First-principles data

MoNb4 (I4/m, No. 87) was studied in GGA-PBEsol, where its density of states within about 0.2 eV of the Fermi level equals 1.124 states/eV per atom, its shear modulus (Hill average) equals 41.18 GPa, its Young's modulus (Hill average) equals 115.5 GPa, its elastic constant C11 equals 263.4 GPa, its elastic constant C12 equals 171.1 GPa and its elastic constant C13 equals 155.1 GPa. MnRh (Pm-3m, No. 221) was studied in HSE, where its calculated band gap equals 0.0 eV. ordered Sc0.5In0.5N (C2/m, No. 12) (uniaxially strained by +2.4% along [001]) was studied in GGA-PBEsol, where its volume equals 12 Å³/atom. Within GFN1-xTB (tight binding), white tin (tin) (uniaxially strained by +3% along [110]) is found to have a volume of 22 Å³/atom. In the lab, unstrained Sn (I41/amd) shows a volume of 27.05 Å³/atom (diffraction).